Calculated properties

Compound & Space group & System & Theory & Remark & Result & lab value \\
\hline
GaSi₃N₅ & P6₃/mmc, no. 194 & - & DFT (r2SCAN) & - & mean atomic volume 11.4 A^3/atom & - \\
Be2SnF8 & Pbam & - & DFT (r2SCAN) & - & calculated band gap 6.12 eV & - \\
Cu₂ZnRuO₄ & C2/m, no. 12 & - & DFT (r2SCAN) & - & calculated band gap 0.41 eV & - \\
LaNbF₇ & P2₁/c, no. 14 & - & r2SCAN+rVV10 & - & calculated band gap 2.63 eV & - \\
1T-ZrS₂(0001) slab & P3̄m1, no. 164 & - & r2SCAN+rVV10 & - & valence band maximum below the vacuum level 6.77 eV & ZrS2 (P-3m1): ionisation energy 6.9 eV (single crystal, (001) face, photoemission threshold) \\
NiAuSn₂Bi₄ & P3m1, no. 156 & no spin & r2SCAN+rVV10 & - & mean atomic volume 27.4 A^3/atom & - \\
HfV₂Co & Pmma, no. 51 & - & DFT (r2SCAN) & - & ρ 9.65 g cm⁻³; energy relative to competing phases 53 meV/atom; energy of cohesion 5.26 eV/atom; total density of states (TDOS) at EF 1.02 per eV per atom & - \\
Sn₂PO₄F & C2/c, no. 15 & - & the learned potential PET-MAD, at its own relaxed structure and not DFT's & - & V0 (MLIP-relaxed structure) 15.98 A^3/atom; MLIP formation energy (MLIP-relaxed structures) -2.026 eV/atom; MLIP energy above competing phases (MLIP-relaxed structures) 45 meV/atom & - \\
ScNi5 & P6/mmm & - & DFT (r2SCAN) & - & largest atom-resolved magnetic moment 0.52 μ_B; μ_0M_s 0.30 T; absolute DOS spin polarization at EF 51 %; ferromagnetic stabilization energy relative to the lowest competing magnetic order 24 meV per magnetic atom & - \\
ZrO(NO2)2 & P21/m & - & r2SCAN+rVV10 & - & ΔHf -1.28 eV/atom & - \\
RbTiTe2 & R-3m & double counting: fixed, bands: r2scan, kelvin: 600 & r2SCAN+DMFT at 600 K with a fixed double counting, paramagnetic & - & calculated paramagnetic-phase band gap from dynamical mean-field theory 0.0 eV; max. long-lived local moment mz (DMFT, PM phase) 0.92 μ_B; max. local √⟨m_z²⟩ (DMFT) 1.60 μ_B & - \\
SrCa₅Mn₂As₂F₁₀ & R3̄m, no. 166 & - & r2SCAN+U & - & ΔHf -3.32 eV/atom & - \\
V₁₂Cu₃Ga₄AlN₄(123̄2) slab & R3, no. 146 & - & DFT (PBEsol) & - & surface energy γ 2.75 J/m² & - \\
IrMoO₆ & R3̄, no. 148 & - & r2SCAN+U & - & ρ 6.26 g cm⁻³; energy relative to competing phases 104 meV/atom; total density of states (TDOS) at EF 0.15 per eV per atom & - \\
BaYCuO₃ & P6₃/mmc, no. 194 & - & DFT (r2SCAN) & - & mean atomic volume 16.9 A^3/atom & - \\
InVO3 & P63mc & - & r2SCAN+U & - & mean atomic volume 11.9 A^3/atom & - \\
Sr2Ge & Fm-3m & - & DFT (r2SCAN) & - & mean atomic volume 37.2 A^3/atom & Sr2Ge (Pnma): volume 33.67 Å³/atom (diffraction) \\
NiSnO₃ & R3̄, no. 148 & start: HSE06 & spin-polarised G0W0 from HSE06 (with r2SCAN+U's spin-orbit coupling added) & - & SOC-corrected G₀W₀ bandgap (HSE06 starting point) 4.08 eV; conduction-band-edge exchange splitting ΔEex (G₀W₀/HSE06 + SOC) 0.00 eV; separation between the CBM and the lowest empty d state in spin-orbit-corrected one-shot GW starting from HSE06 2.29 eV & - \\
Na₃Cd₄SbS₈ & P4̄3m, no. 215 & - & hybrid DFT (HSE06) & - & calculated band gap 1.57 eV & - \\
MnFeSi₂(201) slab & P2₁, no. 4 & - & DFT (r2SCAN) & - & work function 4.72 eV & - \\
LiAlH₄ & Pnma, no. 62 & - & DFT (r2SCAN) & the crystal is unstable & H₂ release energy -0.11 eV per molecule & - \\
SiPN₃ & Cc, no. 9 & - & diffusion Monte Carlo on cohesion (with LDA's fixed nodes) & - & DMC atomization energy per atom 5.31 eV/atom & - \\
FeRhO₃ & P6₃/mmc, no. 194 & - & r2SCAN+U & - & ρ 6.36 g cm⁻³; energy relative to competing phases 46 meV/atom & - \\
Fe₄Mo₃O₁₄ & I4̄2m, no. 121 & - & r2SCAN+U & - & ρ 5.24 g cm⁻³; energy relative to competing phases 56 meV/atom & - \\